Computed values

Crystal & Space group & System & Functional & Remark & Calculated band gap [eV] & experimental value \\
\hline
intermetallic La$_5$PtZn$_4$ & P4/mmm & (101) surface, d$_{slab}$ = 14.5 Å & HSE06 & - & 0.00 & - \\
intermetallic Ru$_2$InPb$_3$ & Fmmm & - & r²SCAN+SOC & - & 0.00 & - \\
Tl2ZrF6 & P-3m1 & (10-10) surface, 10.5 Å film & HSE06 & - & 6.47 & - \\
niobium cobalt phosphide NbCoP & Pnma & (100) surface, d$_{slab}$ = 6.1 Å & HSEsol & - & 0.00 & - \\
Sr$_2$Sc$_4$SO$_7$ & C2/m & - & mBJ & - & 3.20 & - \\
Sr4ZnIn3 & P4/mmm & (110) surface, 5.6 Å film & HSE06 & - & 0.00 & - \\
intermetallic RuRh$_2$ & I4/mmm & (001) surface, d$_{slab}$ = 11.3 Å & r2SCAN & - & 0.00 & - \\
Mg$_2$OS & I$\bar{4}$2d & - & HSE06 & - & 3.73 & - \\
SbTeSe & C2/m & (100) surface, d$_{slab}$ = 12.5 Å & r2SCAN & - & 0.00 & - \\
cesium rubidium cadmium phosphide CsRbCd$_2$P$_2$ & P$\bar{3}$m1 & (11$\bar{2}$0) surface, d$_{slab}$ = 4.4 Å & HISS & - & 1.71 & - \\
intermetallic Sc$_5$Ru$_4$Au & P4/mmm & (110) surface, d$_{slab}$ = 9.1 Å & PBEsol & - & 0.00 & - \\
rubidium cadmium oxide Rb$_2$CdO$_2$ & Pbcn & - & PBEsol & - & 1.39 & - \\
zirconium molybdenum oxide ZrMoO$_4$ & I4$_1$/amd & (110) surface, d$_{slab}$ = 7.0 Å & HISS & - & 3.47 & - \\
Ba3LaAg4 & P4/mmm & (110) surface, 11.1 Å film & optB88-vdW & - & 0.00 & - \\
Ta4NbMo5 & P4/mmm & (110) surface, 9.0 Å film & HSE06 & - & 0.00 & - \\
InSbO$_3$ & R3m & (11$\bar{2}$0) surface, d$_{slab}$ = 8.9 Å & HSE06 & - & 4.07 & - \\
lanthanum palladium germanide LaPdGe$_2$ & Cmcm & - & PBEsol+DMFT & - & 0.00 & - \\
Mg2AuAl & Fmmm & - & PBEsol & doubtful: it relaxed to a cell whose proportions differ from the given one's by over 8% & 0.00 & - \\
HgGaTeI & P3m1 & two-dimensional structure, 3L & optB88-vdW & - & 0.64 & - \\
intermetallic Ba$_2$Ca$_7$ & P$\bar{3}$1m & - & HSE06 & - & 0.00 & - \\
PdTe & R3m & (11-20) surface, 5.5 Å film & r2SCAN & - & 0.00 & bulk PdTe (P63/mmc): band gap 0 eV (a metal, no gap) \\
Sr3BeN2O & P4/mmm & (110) surface, 7.9 Å film & HISS & - & 2.09 & - \\
Ti4CuNi7Al4 & P-43m & - & PBEsol & - & 0.00 & - \\
intermetallic W$_3$Au & Pm$\bar{3}$n & - & PBEsol & - & 0.00 & - \\
Ga4AlSb5 & I-4m2 & (100) surface, 8.7 Å film & HSE06 & - & 1.13 & Al0.2Ga0.8Sb (alloy, F-43m): band gap 0.94 eV (300 K, cast ingot, p-type 8.6e17 to 2.8e18 cm-3, optical) \\
zirconium cobalt germanide ZrCoGe & Pnma & - & r²SCAN+rVV10 & - & 0.00 & - \\
Ca$_2$NH & Fd$\bar{3}$m & (110) surface, d$_{slab}$ = 8.8 Å & r²SCAN+D3(BJ) & - & 1.08 & - \\
magnesium iridium silicide Mg$_2$Ir$_2$Si & P4/mbm & (100) surface, d$_{slab}$ = 9.1 Å & HSE06 & - & 0.00 & - \\
BaZnOS & Pca2$_1$ & - & sX-LDA & - & 2.60 & BaZnOS (orthorhombic): band gap 3.9 eV \\
Zr$_4$Pt$_4$SnGeSi$_2$ & Pm & - & r2SCAN & - & 1.29 & - \\
Bi$_3$SeS$_3$ & P2$_1$/m & (010) surface, d$_{slab}$ = 9.6 Å & HSE06 & - & 0.00 & - \\
α-cristobalite SiO$_2$ & - & (101) surface, d$_{slab}$ = 4.1 Å & r²SCAN+D4 & - & 6.46 & bulk SiO2 (phase not stated): band gap 9.0 eV (indirect) \\